First-principles data

Compound, Space group, System, Method, Remark, Result, expt.
Zr2TiN3 (zirconium titanium nitride), "P-3m1, #164", "(10-10) face, thickness t = 5.5 Å", PET-MAD-S 1.6 (machine-learned potential), -, surface formation energy 2.65 J m⁻², -
Mg4SSeTe2, "Pm, #6", -, PBEsol, -, formation enthalpy -1.05 eV per atom, -
YScTa2O8 (yttrium scandium tantalum oxide), "P2, #3", "neutral oxygen self-interstitial, 24 atoms/cell", PBE, -, max. displacement of host atoms 0.500 Å, -
PtS2 (platinum sulfide), "P-3m1, #164", "free-standing 2D crystal, 2-layer", HSE03, -, computed band gap E_g 1.32 eV, "PtS2 (P-3m1): optical gap 1.6 eV (nanostructure, 1 layer)"
3R-MoSe2, -, "free-standing 2D crystal, 4-layer", LDA, doubtful, IP 5.14 eV, -
stishovite (O2Si), -, "(100) face, thickness t = 12.6 Å", HSE06@PBE, -, electron affinity 3.18 eV, O2Si (phase not stated): electron affinity 0.9 eV
MnP-type PdGe, Pnma, "neutral Ge vacancy, 32-atom cell, Ge-rich", MACE-MPA-0 (machine-learned potential), -, E_form 1.27 eV, -
ZnGeSn2O6, R3, -, MACE-MPA-0 (machine-learned potential), -, formation enthalpy -1.51 eV per atom, -
ordered MgS0.5Se0.5(11-20) slab, "P3m1, #156", thickness t = 12.5 Å, PET-OMAD-S (machine-learned potential), -, surface formation energy 0.49 J m⁻², -
hcp Y, P63/mmc, -, PBE, -, DOS near E_F (about ±0.2 eV) 1.942 states/eV per atom, -
PbBr2 (lead bromide), "R-3m, #166", "free-standing 2D crystal, 2-layer", LDA (VWN), -, computed band gap E_g 2.49 eV, "bulk PbBr2 (Pnma): optical gap 3.93 eV (8 K, two-photon excitation spectroscopy)"
NbMoN2 (niobium molybdenum nitride), "P6_3/mmc, #194", "hafnium atom occupying a niobium lattice site, 1/8 substitution", PBE, -, "lattice constant a 2.894 Å; lattice constant c 11.60 Å; ⟨d_NN⟩ (dopant site, 6-fold coordination) 2.284 Å; ΔV_atom/V_atom 0.528 %", -
Al6AsP5, "Pm, #6", "neutral aluminum vacancy (site 2 of 6), 24 atoms/cell", RPBE, "doubtful: the moment doesn't fit the electron count, so bands are partly filled on this k-mesh", net magnetic moment of the simulation cell (spin only) 0.662 Bohr magnetons; largest on-site spin moment 0.312 Bohr magnetons, -
ordered In0.2Ga0.8P(100) slab, "Imm2, #44", thickness t = 4.0 Å, PBE, -, average nearest-neighbor distance 2.332 Å; film thickness (nucleus to nucleus) 2.666 Å; minimum interatomic distance 2.307 Å, -
Hf-Ti compound HfTi2, -, "(100)-oriented film, parent-cubic {111} orientation, thickness of about 7 Å, with replacement of the outermost titanium by niobium", PBEsol, -, computed band gap E_g 0.00 eV, -
cassiterite (O2Sn), -, "(001) face, thickness t = 6.5 Å", HSE06@PBE, -, IP 8.34 eV, O2Sn (P42/mnm): ionisation energy 7.9 eV
Ta3WN4, P-6m2, "Bi substituting for W, 1 in 4", PET-MAD-S 1.6 (machine-learned potential), -, substitution energy E_sub 3.81 eV, -
FeNi2, I4/mmm, -, r2SCAN, -, DOS near E_F (about ±0.4 eV) 0.709 states/eV per atom; degree of spin polarisation around E_F -60.50 %; largest on-site spin moment 2.920 Bohr magnetons, -
Rb-Bi compound Rb2Bi3, "Fmmm, #69", -, PBE, -, DOS near E_F (about ±0.4 eV) 0.407 states/eV per atom, -
ScIn2AlO6 (scandium indium aluminum oxide), "Cm, #8", -, LDA, -, conduction-band effective mass 0.32 mₑ, -
rutile HfO2(001) slab, "P4_2/mnm, #136", thickness t = 9.6 Å, RPBE, -, electron affinity 1.50 eV, HfO2 (phase not stated): electron affinity 2.5 eV
bcc Fe(110) slab, -, thickness t = 5.9 Å, PBEsol, -, surface formation energy 2.94 J m⁻², "Fe (α (bcc), Im-3m): mean surface energy 2.2 J/m²"
Re3Co, P63/mmc, "(10-10) surface, 4.6 Å film", PBEsol, -, computed band gap E_g 0.00 eV, -
La2AlLuO6, Pm, -, PBE, -, calculated density 6.287 g/cm^3; average nearest-neighbor distance 2.026 Å; mean interatomic distance between aluminum and its 4 nearest neighbouring atoms 1.860 Å, -